* zinc-blende HgSe in F-43m: r2SCAN meta-GGA average volume per atom 29.7 A^3/atom [expt.: volume 27.98 Å³/atom (diffraction)]
* L10 AgPd: DFT (PBEsol) density of states N(E) averaged over approximately E_F ± 0.2 eV 0.436 states/eV per atom, average v_F 7.113 10⁵ m/s, arithmetic mean of the Voigt and Reuss shear moduli 50.65 GPa, Hill Young's modulus E_H 137.3 GPa, elastic constant C11 240.2 GPa, elastic constant C12 95.56 GPa
* CdLiMgPd in F-43m: DFT (PBEsol) average volume per atom 16.5 A^3/atom
* face-centered cubic Ba: DFT (PBEsol) elastic constant C44 10.75 GPa
* hexagonal diamond Si in P63/mmc, +1% isotropic strain within the (0001) plane: SCAN total energy per atom referenced to zero strain 2.986 meV atom⁻¹, mean in-plane normal stress in the tension-positive convention 2.427 GPa
* NbO in Pm-3m, at 1.5 GPa: DFT (PBEsol) compression modulus 273 GPa
* ordered Sc0.5In0.5N in P4/mmm: DFT (PBEsol) (remark: doubtful) static relative permittivity 61.1
* face-centered cubic Rh: DFT (PBEsol) average volume per atom 13.5 A^3/atom [expt.: volume 13.75 Å³/atom (diffraction)]
* half-Heusler NiSiTi: DFT-LDA lowest Γ-point phonon frequency excluding acoustic modes (imaginary reported as negative) 311.9 cm^-1
* AsBaLi in P63/mmc: DFT-LDA average volume per atom 25.7 A^3/atom
* fluorite-type H2Lu in Fm-3m: DFT (PBE) density of states N(E) averaged over approximately E_F ± 0.2 eV 0.191 states/eV per atom, average v_F 7.226 10⁵ m/s
* Ta3V in Fm-3m: DFT-LDA density of states N(E) averaged over approximately E_F ± 0.4 eV 1.359 states/eV per atom, mixing energy relative to V and Ta in the Im-3m structure 46.30 meV atom⁻¹
* ordered GaSb0.5P0.5 in P-4m2: DFT (PBEsol) v_t (polycrystal) 2.760 km s⁻¹, θ_D from the mean sound velocity 316.0 K
* half-Heusler LiPZn: r2SCAN meta-GGA calculated lowest direct band-gap energy E_dir 2.157 eV
* N2ScY in P4/nmm: SCAN (remark: doubtful: it includes the strain energy of another functional's geometry) formation enthalpy -2.08 eV atom⁻¹
* ordered InP0.5As0.5 in R-3m: MACE-MPA-0 (machine-learned potential) compression modulus 70 GPa